MACE-MPA-0+D3(BJ) (machine-learned potential) predicts that CCl₂Lu₂ (space group P3̄m1, no. 164) (cell parameters taken from Sc₂CCl₂) has a shear modulus (Hill average) of 34.39 GPa, a Young's modulus (Hill average) of 89.32 GPa, an elastic constant C11 of 153.3 GPa, an elastic constant C12 of 62.48 GPa, an elastic constant C13 of 36.43 GPa and an elastic constant C33 of 106.3 GPa.
HSEsol gives Ba2AgMg4Al3 (space group P-4m2) (remark: without LO-TO splitting) a highest zone-center phonon frequency of 289 cm-1.
OFR2 predicts that CoHf₆Se₂ (space group P6̄2m, no. 189) ([11̄00] axis strained uniaxially by +2.4%) has a density of states within about 0.2 eV of the Fermi level of 0.526 states/eV per atom.
DFT (PBEsol) predicts that Cd₆MgS₇ (space group R3m, no. 160) ((0001) biaxial strain, ε = +1.5%) has a mean electron effective mass of 0.13 m_e.
mBJ gives perovskite thallium manganese fluoride ([001] axis strained uniaxially by +2%) a mean electron effective mass of 0.53 m_e.
DFT (PBEsol) predicts that Cr₂Ni₃ (space group I4/mmm, no. 139) has a formation energy of 0.01 eV/atom.
DFT (PBEsol) predicts that Al₃Pu (space group R3̄m, no. 166) ([112̄0] axis strained uniaxially by +1.2%) (remark: not the ground state) has a volume of 18.8 Å³/atom.
rVV10 gives C₄H₁₂CuN₂O₄ (space group P2₁/c, no. 14) a volume of 8.4 Å³/atom. In experiments on it, the volume is 8.71 Å³/atom (295 K, diffraction).